DFT results

Formula & Space group & System & Method & Remark & Calculated band gap Eg [eV] & measured \\
\hline
Be2HfF8 & P-4n2 & - & HSE06 hybrid DFT & - & 9.27 & - \\
tetragonal Zn₂GaTaN₄ & I4̄2m, #121 & - & DD-RSH-CAM with spin-orbit coupling & - & 3.85 & - \\
3R-CuGaO₂ & - & - & DD-RSH-CAM with spin-orbit coupling & - & 3.17 & band gap = 2.55 eV (powder, optical absorption) \\
orthorhombic ErReB₄ & Pbam, #55 & - & r2SCAN meta-GGA & 4f levels left out & 0.00 & - \\
epsilon-NiIn & - & - & r2SCAN meta-GGA & - & 0.00 & - \\
InAl3N4 & Pmn21 & - & r²SCAN+rVV10 & - & 3.16 & - \\
tetragonal NaB₇C₂ & P4/mmm, #123 & - & HSE06 hybrid DFT & - & 0.86 & - \\
trigonal NaSi₂N₃ & P3₁, #144 & - & DD-r²SCANH & - & 6.70 & - \\
trigonal InAlTeO₆ & P321, #150 & - & HSE06 hybrid DFT & - & 4.14 & - \\
rhombohedral Rb₂CaHf₃O₈ & R3̄m, #166 & - & HSE06 hybrid DFT & - & 5.76 & - \\
orthorhombic Sr₂Cd₂SbAsF₂ & Pmma, #51 & - & r²SCAN+rVV10 & - & 1.42 & - \\
trigonal CuAl₂SiBS₇ & P3₁, #144 & - & r2SCAN meta-GGA & - & 1.89 & - \\
Ti₄GaC₃ MAX phase & - & - & r2SCAN meta-GGA & - & 0.00 & - \\
tetragonal Ta₃P & I4̄, #82 & - & r2SCAN meta-GGA & - & 0.00 & - \\
olivine-type Ca₂SnS₄ & - & - & r2SCAN meta-GGA & - & 2.82 & Ca2SnS4 (orthorhombic): band gap = 2.32 eV \\
trigonal Sr₅Cd₃Sb₃F₇ & P3, #143 & - & HSE06 hybrid DFT & - & 1.18 & - \\
tetragonal Zn₈TeSe₂S₅ & I4̄, #82 & - & DD-r²SCANH with spin-orbit coupling & - & 3.08 & - \\
BiGaGe7O18 & P-1 & - & HSE06 hybrid DFT & - & 2.44 & - \\
tetragonal Ni₈Ga₄N & P4/mmm, #123 & - & r2SCAN meta-GGA & - & 0.00 & - \\
hexagonal Y₃CuGeS₇ & P6₃, #173 & - & DD-r²SCANH with spin-orbit coupling & - & 3.04 & band gap = 2.12 eV (hexagonal, approximate value) \\
orthorhombic MnFe & Pmma, #51 & - & r2SCAN meta-GGA & - & 0.00 & - \\
HoPtAl & Pnma & - & r2SCAN meta-GGA & 4f levels left out & 0.00 & - \\
hexagonal Ta₄CN₃ & P6̄m2, #187 & - & r2SCAN meta-GGA & - & 0.00 & - \\
Cd9O2S7 & P-4m2 & start: r²SCAN & GW (G0W0 from r²SCAN) & - & 1.67 & - \\
trigonal Ta₃C₂ & P3̄m1, #164 & - & r2SCAN meta-GGA & - & 0.00 & - \\
hexagonal Hf₃V₃BeGe₂ & P6̄2m, #189 & - & GGA-PBEsol & - & 0.00 & - \\
Zr9O10 & Cm & - & HSE06 hybrid DFT & - & 0.38 & - \\
rhombohedral Ba₃TiO₅ & R3c, #161 & - & r2SCAN meta-GGA & - & 3.60 & - \\
alpha-quartz SiO₂ & P3₂21, #154 & - & r2SCAN meta-GGA & - & 6.60 & band gap = 9.0 eV (quartz, approximate) \\
orthorhombic CaCdHf₂O₆ & Pmc2₁, #26 & - & HSE06 hybrid DFT & - & 4.84 & - \\
rhombohedral InSn₂ON₃ & R3̄m, #166 & - & HSE06 hybrid DFT & - & 1.42 & - \\
thortveitite-type In₂Ge₂O₇ & C2/m, #12 & - & r2SCAN meta-GGA & - & 2.75 & band gap = 4.43 eV \\